formula & space group & case & functional & remark & result & experimental value \\
\hline
Cu$_{2}$CdPbSTe$_{3}$ & Cm, no. 8 & - & r²SCAN+rVV10 & - & mean atomic volume 28.1 Å³ per atom & - \\
Ti$_{3}$CoIr$_{2}$Al$_{6}$ & Cmmm, no. 65 & - & GGA-PBEsol & - & DOS within ~0.4 eV of E$_{F}$ 0.665 states/eV per atom & - \\
WSSe & R3m, no. 160 & +1.5% biaxial strain in the (0001) plane, other dimensions held & BEEF-vdW & - & E(ε) − E(0) 6.372 meV/atom; ⟨σ$_{∥}$⟩ (tension positive) 3.260 GPa & - \\
Mg$_{4}$Ag$_{3}$PtSb$_{4}$ & P$\bar{4}$3m, no. 215 & - & HSE06 hybrid DFT & - & calculated bandgap energy 0.00 eV & - \\
ordered Sn$_{1.5}$Si$_{1.5}$N$_{4}$ & R$\bar{3}$m, no. 166 & - & MACE-MPA-0 (machine-learned potential) & - & second-order elastic constant C$_{44}$ 92.15 GPa; Poisson's ratio (Voigt–Reuss–Hill average) 0.268; calculated Vickers hardness (empirical relation) 16.29 GPa; polycrystalline longitudinal elastic wave velocity v$_{l}$ 7.506 km s⁻¹; aggregate shear-wave velocity V$_{S}$ 4.229 km s⁻¹; Debye temperature (elastic) 632.4 K & - \\
In$_{6}$Te$_{3}$Se$_{2}$S & P1, no. 1 & - & r2SCAN meta-GGA & - & harmonic mean of the directional hole effective masses 0.286 m₀ & - \\
NaLiS & P4/nmm, no. 129 & - & HSE06 hybrid DFT & - & formation energy from the elements -1.31 eV per atom & - \\
C & Fd$\bar{3}$m, no. 227 & +2.4% biaxial strain in the (110) plane, other dimensions held & DFT-LDA & - & E(ε) − E(0) 23.95 meV/atom; ⟨σ$_{∥}$⟩ (tension positive) 28.43 GPa & - \\
Nb$_{2}$V$_{3}$Al & R$\bar{3}$m, no. 166 & - & WC & - & DOS within ~0.2 eV of E$_{F}$ 1.060 states/eV per atom & - \\
TiInSeS & R3m, no. 160 & - & MACE-MPA-0 (machine-learned potential) & without LO-TO splitting & ω$_{max}$(Γ) 288 cm^-1 & - \\
CuPt$_{4}$ & I4/m, no. 87 & - & r2SCAN meta-GGA & - & mean atomic volume 14.6 Å³ per atom & - \\
Ga2AsSb & P3m1 & at 6 GPa & r2SCAN meta-GGA & - & lowest optical phonon frequency at Γ (imaginary shown as negative) 33.63 cm^-1 & - \\
α-SnS & Pnma, no. 62 & +3% biaxial strain in the (100) plane & r2SCAN meta-GGA & - & mean atomic volume 26.4 Å³ per atom & unstrained SnS (Pnma): volume 24.54 Å³/atom (diffraction) \\
Hf$_{3}$ZrGe$_{4}$Sb$_{4}$ & I4mm, no. 107 & at 3 GPa & r²SCAN+SOC & - & mean atomic volume 20.3 Å³ per atom & - \\
La$_{2}$STeH$_{2}$ & P$\bar{3}$m1, no. 164 & - & GGA-PBEsol & - & orientationally averaged electronic relative permittivity ε$_{r}$,∞ 9.045; zero-frequency electronic refractive index (directional average) 3.007; birefringence Δn (n$_{e}$ − n$_{o}$) -0.022 & - \\
CoSn2 & Fm-3m & +1% biaxial strain in the (001) plane, other dimensions held & r2SCAN meta-GGA & - & DOS within ~0.2 eV of E$_{F}$ 0.573 states/eV per atom; Fermi-surface average of v$_{F}$ 5.762 10⁵ m/s; E(ε) − E(0) 2.812 meV/atom; ⟨σ$_{∥}$⟩ (tension positive) 2.297 GPa & - \\
TbY2AuZn2 & P-3m1 & - & PET-OMat-S (machine-learned potential) & - & formation energy from the elements -0.54 eV per atom & - \\
FeGa$_{2}$Te$_{4}$ & P$\bar{4}$2m, no. 111 & -3.6% uniaxial strain along [001] & HISS & not the ground state & magnetic moment per atom 0.57 μ_B/atom & - \\
Zr$_{2}$N & I4$_{1}$/amd, no. 141 & - & DFT-LDA & doubtful: it includes the strain energy of another functional's geometry & formation energy from the elements -1.55 eV per atom & - \\
ZnSc$_{2}$O$_{4}$ & Fd$\bar{3}$m, no. 227 & - & r2SCAN meta-GGA & - & effective mass of electrons 0.47 m₀ & - \\
Ga2AlB2As5 & R3m & - & r2SCAN meta-GGA & - & calculated bandgap energy 0.42 eV & - \\
BaZrSe$_{3}$ & Cmmm, no. 65 & - & rev-vdW-DF2 & - & calculated bandgap energy 0.28 eV & - \\
Cu$_{2}$HgSnSTe$_{2}$Se & Cm, no. 8 & - & HSE06 hybrid DFT & without LO-TO splitting & ω$_{max}$(Γ) 307 cm^-1 & - \\
Al5P2As3 & Cm & - & WC & - & harmonic mean of the directional hole effective masses 0.305 m₀ & - \\